First-principles data

compound; space group; case; functional; remark; cell volume per atom [Å³/atom]; measured
tetragonal Al3Co2Fe2Si; No. 123; +1% axial strain in the [001] direction; SevenNet-0 (machine-learned potential); -; 11; -
orthorhombic CCo2; No. 58; +0.8% axial strain in the [001] direction; r2SCAN; -; 9; unstrained CCo2 (Pnnm): volume = 9.38 Å³/atom (diffraction)
trigonal F6GeNaRb; No. 149; -; PBEsol+D3(BJ); -; 17; -
tetragonal CoFeGe2Y; No. 119; -; AM05; -; 15; -
L12 Co3Ti; No. 221; -0.75% axial strain in the [111] direction; r2SCAN; doubtful; 11; unstrained Co3Ti (Pm-3m): volume = 11.80 Å³/atom (diffraction)
monoclinic DyGdNi2; No. 6; -; PBE+U; -; 20; -
rhombohedral AlCu2Sr2; No. 166; -; PBEsol; -; 29; -
orthorhombic Cd2PbSSe2; No. 44; -; r2SCAN; -; 31; -
orthorhombic Ba2Hf3O9Sr; No. 65; -; SevenNet-0 (machine-learned potential); -; 15; -
hexagonal Al2Ga6Sc; No. 191; -; r2SCAN; -; 17; -
monoclinic Al5Cu2Ir2Ni; No. 8; ε_biax = +1.5% in the (010) plane; r2SCAN; -; 15; -
tetragonal CdPt4Zn3; No. 139; -; r2SCAN; -; 15; -
monoclinic KNaO4Zn3; No. 8; -; MACE-MPA-0 (machine-learned potential); -; 14; -
LaYIr2Zn; Pmmn; at 6 GPa; PET-OMat-S (machine-learned potential); -; 20; -
hexagonal C2SeSnZr4; No. 187; -; SevenNet-l3i5 (machine-learned potential); -; 17; -
cubic Rh7Sn; No. 225; -; PET-OMat-S (machine-learned potential); -; 15; -
Ca3MgZn2N2As2; Pm; -; r2SCAN; -; 19; -
rhombohedral As4Ga6InP3; No. 160; ε_biax = +1% in the (0001) plane; r2SCAN; -; 23; -
orthorhombic Ag3CuRu2; No. 38; ε_biax = +0.75% in the (001) plane; r2SCAN; -; 16; -
Na2BeSnP2; P3m1; -; LDA; -; 20; -
orthorhombic Cu2S4SnZn; No. 40; +1.6% axial strain in the [100] direction; PBEsol; -; 20; unstrained Cu2S4SnZn (I-4): volume = 20.02 Å³/atom (293 K, diffraction)
monoclinic Cu2In2S3Te; No. 5; -; HSE06; -; 24; -
orthorhombic Se2Sn; No. 61; -; BEEF-vdW; doubtful; 31; Se2Sn (P-3m1): volume = 25.74 Å³/atom (diffraction)
tetragonal Cl2CrF4La; No. 139; -; PBEsol; -; 22; -
rhombohedral Ir3Zn4; No. 166; -; SevenNet-l3i5 (machine-learned potential); -; 15; -
tetragonal CoGeNi; No. 107; -; r2SCAN; doubtful; 12; -
trigonal Cr2Se8Zr; No. 164; -; rVV10; -; 27; -
trigonal AlAsIn2N2; No. 156; ε_biax = +2% in the (0001) plane; PBEsol; -; 18; -
C49 Si2Zr; -; +1.5% axial strain in the [100] direction; PBEsol; -; 16; unstrained Si2Zr (Cmcm): volume = 16.79 Å³/atom (diffraction)
monoclinic Hf4SSe9Ti; No. 8; -; r2SCAN+D3(BJ); -; 24; -
tetragonal Se2Sr2Te; No. 139; external pressure of 1 GPa; AM05; -; 29; -
tetragonal AgF2LiPb2Te2; No. 115; -; r2SCAN; -; 22; -